According to PBE0, monoclinic ordered In0.75Al0.25As (space group Cm) ([001], [010] shear strain component = +2.25%) has a calculated direct gap E_g,dir of 1.554 eV.

According to GLLB-SC, trigonal CaO2Zn (space group P3m1) (ε_biax = +2% in the (0001) plane) has a calculated direct gap E_g,dir of 4.177 eV.

According to GW (G₀W₀@PBE), trigonal CaMg2Sb2 (space group P-3m1) has a calculated direct gap E_g,dir of 2.021 eV.

According to HSE06@PBE, cubic N4Si3 (space group Fd-3m) (constrained to the Ge3N4 lattice) has a calculated direct gap E_g,dir of 4.018 eV. When unstrained N4Si3 (cubic spinel, Fd-3m) is measured, the band gap is 4.8 eV (powder, soft X-ray absorption and emission spectroscopy).

According to HSE06@PBE, AlInN2 (space group Pmma) has a calculated direct gap E_g,dir of 1.660 eV. Experimentally, Al0.5In0.5N (alloy, wurtzite, P63mc) has an optical gap of 2.56 eV (film, sputtered on sapphire, degenerate n-type 10^20-10^21 cm-3, Burstein-Moss shifted).

According to DFT-r2SCAN, rhombohedral ordered Cd0.5Zn0.5SiO3 (space group R3) (-3% uniaxial deformation along [1-100]) has a calculated direct gap E_g,dir of 3.834 eV.

At the DFT-HSE06 level, a 2D slab of GeSe shows a calculated direct gap E_g,dir of 1.549 eV.

According to r2SCAN+rVV10, Cd2HgZnSe4 (space group P3m1) has a calculated direct gap E_g,dir of 0.495 eV.